Computed values

Formula & Symmetry & System & Functional & Remark & Result & measured \\
\hline
rhombohedral ordered GeTe0.25Se0.75 & R3m, No. 160 & [0001] axis strained uniaxially by +3.6% & DFT (PBEsol) & - & unit-cell edge length a 7.921 Å; c 10.44 Å; D_calc 5.752 g/cm3; mean nearest-neighbour distance 2.662 Å; min. Ge–1NN distance 2.640 Å; maximum first-shell Ge–neighbour separation r_max 3.130 Å & - \\
W2Mo2S3Se5 & Pm & - & PBE+D3(BJ) & - & unit-cell edge length a 5.586 Å; lattice constant b 3.229 Å; c 12.56 Å; D_calc 7.701 g/cm3; mean nearest-neighbour distance 2.455 Å; β angle of the conventional unit cell 90.39 ° & - \\
RbMgScN2 & P-4m2 & - & DFT (PBE) & - & unit-cell edge length a 3.952 Å; c 6.576 Å; D_calc 2.954 g/cm3; mean nearest-neighbour distance 2.345 Å & - \\
In4Te2SeS & Fmm2 & +1% biaxial strain in the (010) plane & DFT (PBEsol) & - & unit-cell edge length a 6.950 Å; lattice constant b 11.31 Å; c 11.61 Å; D_calc 6.012 g/cm3; mean nearest-neighbour distance 2.826 Å; min. Se–1NN distance 2.641 Å & - \\
hexagonal Co3La2Ni9P7 & P-6, No. 174 & - & DFT (PBE) & - & unit-cell edge length a 9.144 Å; c 3.729 Å & - \\
GeSi3O8 & C2 & +2% biaxial strain in the (001) plane & DFT (r2SCAN) & - & unit-cell edge length a 7.209 Å; lattice constant b 7.200 Å; c 6.956 Å; D_calc 2.620 g/cm3; mean nearest-neighbour distance 1.626 Å; min. Ge–1NN distance 1.737 Å & - \\
cubic O6Sr2TiZr & Fm-3m, No. 225 & -1% biaxial strain parallel to (111) & DFT (r2SCAN) & - & unit-cell edge length a 8.026 Å; D_calc 5.272 g/cm3; mean nearest-neighbour distance 2.134 Å; min. O–1NN distance 1.948 Å; maximum first-shell O–neighbour separation r_max 2.065 Å; ε_⊥ (normal to the (111) plane) 0.793 % & - \\
monoclinic AlGaN5ScY2 & Cm, No. 8 & - & DFT (PBEsol) & - & unit-cell edge length a 10.40 Å; lattice constant b 3.191 Å; c 7.939 Å; D_calc 5.519 g/cm3; mean nearest-neighbour distance 2.106 Å; β angle of the conventional unit cell 117.2 ° & - \\
SnGePCl & - & sheet & DFT (PBEsol) & - & unit-cell edge length a 3.879 Å; lattice constant b 4.720 Å; mean nearest-neighbour distance 2.495 Å; vertical height h between the lowest and highest atoms 8.286 Å; min. Ge–1NN distance 2.433 Å; maximum first-shell Ge–neighbour separation r_max 2.543 Å & - \\
SbFeO2F2 & C2/c & at 4 GPa & DFT (r2SCAN) & - & unit-cell edge length a 11.77 Å; lattice constant b 4.876 Å; c 5.381 Å; D_calc 5.514 g/cm3; mean nearest-neighbour distance 1.950 Å; min. Sb–1NN distance 2.000 Å & SbFeO2F2 (C2/c): a = 11.913, b = 4.96, c = 5.5 Å (single crystal, 293 K, single-crystal X-ray diffraction, on the paper's own axes) \\
trigonal Ag3AuI4 & P3m1, No. 156 & -0.5% biaxial strain parallel to (0001) & PBE+D3(BJ) & - & unit-cell edge length a 4.378 Å; c 14.69 Å; D_calc 7.000 g/cm3; mean nearest-neighbour distance 2.864 Å; min. Ag–1NN distance 2.865 Å; maximum first-shell Ag–neighbour separation r_max 2.957 Å & - \\
trigonal Ge2SeSnTe2 & P-3m1, No. 164 & - & DFT (r2SCAN) & - & unit-cell edge length a 4.227 Å; c 10.39 Å; D_calc 6.178 g/cm3; mean nearest-neighbour distance 2.951 Å & - \\
triclinic CuMnO2 & P-1, No. 2 & under an applied pressure of 4.5 GPa & DFT (r2SCAN) & - & unit-cell edge length a 2.851 Å; lattice constant b 3.060 Å; c 5.863 Å; D_calc 5.647 g/cm3; mean nearest-neighbour distance 1.845 Å; min. O–1NN distance 1.822 Å & CuMnO2 (crednerite, C2/m) at ambient pressure: density = 5.49 g/cm³ (calculated from cell); CuMnO2 (triclinic distorted delafossite, C-1 setting, P-1): a = 5.575, b = 2.88, c = 5.893 Å (2 K, neutron powder diffraction, on the paper's own axes) \\
trigonal AgAlCu & P3m1, No. 156 & under an applied pressure of 9 GPa & DFT (r2SCAN) & - & unit-cell edge length a 2.753 Å; c 6.315 Å; D_calc 7.949 g/cm3; mean nearest-neighbour distance 2.558 Å & - \\
CoFeSeTe & - & 2D slab & DFT (PBE) & doubtful & unit-cell edge length a 3.754 Å; lattice constant b 3.763 Å; mean nearest-neighbour distance 2.338 Å; vertical height h between the lowest and highest atoms 2.928 Å & - \\
orthorhombic trimanganese carbide & Cmcm, No. 63 & under an applied pressure of 6 GPa & DFT (PBE) & doubtful & unit-cell edge length a 2.608 Å; lattice constant b 8.261 Å; c 6.644 Å; D_calc 8.204 g/cm3; mean nearest-neighbour distance 1.976 Å; mean distance between the manganese site and the 2 closest atoms 1.976 Å & Mn3C (Pnma) at ambient pressure: density = 7.53 g/cm³ (X-ray) \\